Calculated properties

[r2SCAN] ZnIn₆Ga (Amm2, orthorhombic): V/N = 24.0 Å³/atom
[r2SCAN] Cu₆OF₁₁ (Amm2, orthorhombic): V/N = 11.7 Å³/atom
[r2SCAN] La2GdB10O19 (C2): V/N = 10.3 Å³/atom
[r2SCAN] Sc₃Pt (Cmcm, orthorhombic): V/N = 21.8 Å³/atom
[r2SCAN] Ti₆AlP₂ (P6̄2m, hexagonal): V/N = 15.5 Å³/atom
[r2SCAN] MgCu₅ (R32, rhombohedral): V/N = 12.4 Å³/atom
[r2SCAN] Y₂CoNi₃As₄ (P4̄m2, tetragonal): V/N = 15.9 Å³/atom
[r2SCAN] ThZrN₂Te (P2₁/m, monoclinic): V/N = 21.1 Å³/atom
[r2SCAN] Mn₂PtZn (F4̄3m, cubic): V/N = 14.4 Å³/atom
[r2SCAN] La₄Ru₂Cu (Cm, monoclinic): V/N = 27.3 Å³/atom
[r2SCAN] Co₂Ni₄Rh₃ (P1̄, triclinic): V/N = 11.9 Å³/atom
[r2SCAN] TaRhGe (Pnma, orthorhombic): V/N = 15.2 Å³/atom
[r2SCAN+rVV10] C5H10N2O8Zn (P-1): V/N = 9.2 Å³/atom [experiment: volume = 9.56 Å³/atom (293 K, diffraction)]
[r2SCAN+U+rVV10] MnF₅ (Pnma, orthorhombic): V/N = 12.9 Å³/atom
[r2SCAN] Ti₂NbSn (Cmcm, orthorhombic): V/N = 18.0 Å³/atom
[r2SCAN] In₅Ga₅Bi (P6̄m2, hexagonal): V/N = 24.1 Å³/atom
[r2SCAN+rVV10] C₂₄H₁₆N₂ (Cm, monoclinic): V/N = 9.2 Å³/atom [experiment: volume = 9.63 Å³/atom (120 K, diffraction)]
[r2SCAN] Ag2Cr2SiS6 (C2/m): V/N = 19.9 Å³/atom
[r2SCAN] Mg₄Ni₅Sn₆ (R3m, rhombohedral): V/N = 18.8 Å³/atom
[r2SCAN] TbIr₂Si₂ (P4/nmm, tetragonal): V/N = 16.6 Å³/atom [experiment: TbIr2Si2 (I4/mmm): volume = 16.22 Å³/atom (diffraction)]
[r2SCAN] Mg₇Cu (P6̄m2, hexagonal): V/N = 20.4 Å³/atom
[r2SCAN] K₂U₃O₈(TeO₃)₂ (P1̄, triclinic): V/N = 17.1 Å³/atom [experiment: volume = 16.63 Å³/atom (diffraction)]
[r2SCAN] ordered Rb₀.₅K₀.₅GaF₄ (I4̄, tetragonal): V/N = 16.5 Å³/atom
[r2SCAN] hafnium tetrafluoride (P2₁/c, monoclinic): V/N = 11.8 Å³/atom [experiment: HfF4 (C2/c): volume = 11.89 Å³/atom (diffraction)]
[r2SCAN+rVV10] Nb₂NiSe₆ (C2/m, monoclinic): V/N = 21.8 Å³/atom
[r2SCAN] CrZn₃ (Cmcm, orthorhombic): V/N = 14.2 Å³/atom
[r2SCAN] NiSbF (Pmmn, orthorhombic): V/N = 14.7 Å³/atom
[r2SCAN] YPd2In2 (P4/nmm): V/N = 21.4 Å³/atom
[r2SCAN+U+rVV10] Ag₂CoBr₄ (I4̄2m, tetragonal): V/N = 26.9 Å³/atom
[r2SCAN+rVV10] Cs₃AuIBr (P2₁/m, monoclinic): V/N = 50.7 Å³/atom
[r2SCAN] SrRuRhSb₂ (I4̄m2, tetragonal): V/N = 22.8 Å³/atom
[r2SCAN+rVV10] Tl₃Cu₂Br₇ (I4/mmm, tetragonal): V/N = 27.8 Å³/atom